Simulation summary

compound	space group	system	experiment	method	remark	result
FeGe2	Fmmm	-	FeGe2 (tetragonal Al2Cu type, I4/mcm): ordered moment = 1.2 μB (for Fe)	PBE	-	density of states within about 0.4 eV of the Fermi level 0.457 states/eV per atom; largest spin moment on one atom 1.303 μB
Nb$_2$TiVSe$_8$	C2/m	-	-	AM05	-	density of states within about 0.4 eV of the Fermi level 0.622 states/eV per atom; spin polarisation near the Fermi level 22.69 %; largest spin moment on one atom 1.195 μB
Mo$_4$Cr$_2$CN$_5$	P3m1	(0001) plane strained biaxially by -3.6%	-	PBE	-	density of states within about 0.4 eV of the Fermi level 0.505 states/eV per atom
InCuO	C2/c	under an applied pressure of 2.5 GPa	-	SCAN	doubtful: the average over energy may be far from the value at the Fermi level itself, and can even change the other way	density of states within about 0.4 eV of the Fermi level 0.181 states/eV per atom
Mn$_2$GaAl	Pmmm	AFM stacking of FM (001) layers	-	RPBE	-	density of states within about 0.4 eV of the Fermi level 0.885 states/eV per atom; largest spin moment on one atom 2.726 μB; energy relative to the ferromagnetic start 190.4 meV per Mn atom
Ta$_3$WS$_8$	Imm2	(010) in-plane biaxial strain of +2.4%, no out-of-plane cell relaxation	-	LDA	doubtful	density of states within about 0.4 eV of the Fermi level 0.520 states/eV per atom
Ge$_7$C	P3m1	shear strain of +4.5% between the [0001] and [1-100] directions	-	PBE	doubtful	density of states within about 0.4 eV of the Fermi level 0.122 states/eV per atom
TiMoS$_3$Se	P3m1	(0001) plane strained biaxially by +0.75%	-	LDA	-	density of states within about 0.4 eV of the Fermi level 0.300 states/eV per atom
HfZr$_2$Ta$_3$N$_6$	Pmm2	(010) in-plane biaxial strain of +1%, no out-of-plane cell relaxation	-	r2SCAN+SOC	-	density of states within about 0.4 eV of the Fermi level 0.349 states/eV per atom
FeGeSi	Cmmm	(001) in-plane biaxial strain of -3%, no out-of-plane cell relaxation	-	PBEsol	-	density of states within about 0.4 eV of the Fermi level 0.480 states/eV per atom; spin polarisation near the Fermi level -28.63 %; largest spin moment on one atom 1.001 μB; mean in-plane stress, positive in tension -15.37 GPa
copper iron diselenide	P-42m	(001) plane strained biaxially by -3%	-	PBEsol	-	density of states within about 0.4 eV of the Fermi level 0.408 states/eV per atom; largest spin moment on one atom 2.678 μB; energy relative to the unstrained cell 8.366 meV/atom; mean in-plane stress, positive in tension -2.332 GPa
copper monoxide	-	two-dimensional structure	-	PBEsol	-	density of states within about 0.4 eV of the Fermi level 0.453 states/eV per atom